DFT results

1. hexagonal FeSb5Th3 (#193): r2SCAN formation energy -0.74 eV/atom
2. CsCl-type RuSi (#221): PBE formation energy -0.63 eV/atom; vs measured: RuSi (phase not stated): formation enthalpy -84.5 kJ/mol (298 K)
3. NaLi2VO4 (Pmn21): HSE06 calculated bandgap 5.72 eV
4. hexagonal Fe3Ni9P7V2 (#174): r2SCAN crystal density 7.08 g/cc, energy above the lowest-energy combination of other phases 28 meV per atom, E_coh 4.77 eV/atom, electronic density of states at the Fermi level N(EF) 0.30 per eV per atom
5. MnFeB2 (Amm2): r2SCAN net magnetization 1.10 μB/atom; vs measured: MnFeB2 (alloy, Pnma): saturation moment per atom 0.6816 μB (magnetometry)
6. rhombohedral AlH6LiMg (#146): r2SCAN crystal density 1.28 g/cc, energy above the lowest-energy combination of other phases 29 meV per atom, E_coh 2.54 eV/atom
7. monoclinic BCl4K (#9): PBE calculated smallest direct band-gap energy Eg,dir 5.70 eV
8. CsMgAlF6 (Imma): r2SCAN0 formation energy -3.86 eV/atom
9. tetragonal BiI2O2Y (#99): r2SCAN+rVV10 volume 24.2 Å3/atom
10. PbO (P4/nmm): HSE06 calculated bandgap 2.04 eV; vs measured: band gap 1.9 eV (litharge (α, tetragonal))
11. Ba2Ca3Gd2Te8 (P2): the learned potential PET-OMATPES, at its own relaxed structure and not DFT's MLIP-optimized volume 37.09 Å3/atom, energy of formation from structural optimisation using only a machine-learning force field -1.855 eV/atom, energy relative to competing phases after MLIP-only relaxation 57 meV per atom
12. monoclinic F6SnZr (#13): HSE06 calculated smallest direct band-gap energy Eg,dir 5.03 eV
13. TiCuB (Pnma): r2SCAN formation energy -0.43 eV/atom
14. In3GaP4 (P-43m): HSE06 volume 24.3 Å3/atom
15. orthorhombic F2HK (#42): r2SCAN net magnetization 0.00 μB/atom
16. orthorhombic CrK2Se2 (#72): r2SCAN+rVV10 shear modulus of elasticity 9 GPa, modulus of elasticity in tension 25 GPa
17. (SeO2)(Cl2)2 (Fdd2): r2SCAN+D4 formation energy -0.30 eV/atom
18. rhombohedral MoO6Sr3 (#148): PBEsol net magnetization 0.00 μB/atom
19. AlB2-type B2Y (#191): r2SCAN contribution of boron p states to the DOS at the Fermi energy 0.095 per eV per atom of any kind
20. cubic ThTl3 (#221): PBEsol, harmonic PBEsol frequency of the lowest zone-center optical mode (imaginary given as negative) 60 cm^-1, GGA-PBEsol frequency of the top Gamma-point phonon excluding the LO shift 112 cm^-1, lowest phonon frequency at cell-doubling q-points (PBEsol, negative if imaginary) 39 cm^-1, PBEsol minimum phonon frequency ω_min (negative if imaginary, otherwise set to 0) 0 cm^-1, ω_max (PBEsol phonons) 119 cm^-1, mean vibrational frequency calculated with the PBEsol functional 72 cm^-1
21. hexagonal CrN8Si4W (#187): r2SCAN+rVV10 net magnetization 0.00 μB/atom
22. monoclinic Li2O5SiV (#12): r2SCAN+U crystal density 3.00 g/cc, energy above the lowest-energy combination of other phases 61 meV per atom
23. tetragonal Ba2Mn2NiSb4 (#99): PBE net magnetization 0.00 μB/atom
24. tetragonal PtSnY2 (#119): a learned potential, on a structure that the potential relaxed and DFT didn't MLIP-relaxed volume (no DFT relaxation) 24.32 Å3/atom, MLFF formation energy E_form of the MLFF-optimised structure without DFT re-optimisation -1.034 eV/atom, ΔE_MLIP vs. competing phases (MLIP-relaxed, not DFT-relaxed) 60 meV per atom
25. rhombohedral CrLu3O6 (#148): r2SCAN+U (remark: the magnetic order is undecided) maximum on-site magnetic moment 2.50 μB, magnetization 0.27 T, lowest energy among non-FM spin configurations, referenced to FM 0.0 meV per magnetic atom
26. rhombohedral I3Sc (#148): r2SCAN+D4 net magnetization 0.00 μB/atom
27. tetragonal CrO5P (#85): r2SCAN+U+rVV10 volume 10.9 Å3/atom
28. CsRuP (P4/nmm): r2SCAN+rVV10 formation energy -0.65 eV/atom
29. trigonal F6Rb2Si (#164): r2SCAN+rVV10 crystal density 4.00 g/cc, E_coh 4.78 eV/atom; vs measured: F6Rb2Si (Fm-3m): density 3.332 g/cm³
30. monoclinic Cl3H3NP (#8): r2SCAN formation energy -0.58 eV/atom
31. rhombohedral KS2U (#166): r2SCANh maximum on-site magnetic moment 2.71 μB, magnetization 0.31 T, lowest energy among non-FM spin configurations, referenced to FM 0.0 meV per magnetic atom
32. orthorhombic HfK2Se3 (#63): PBE volume 33.2 Å3/atom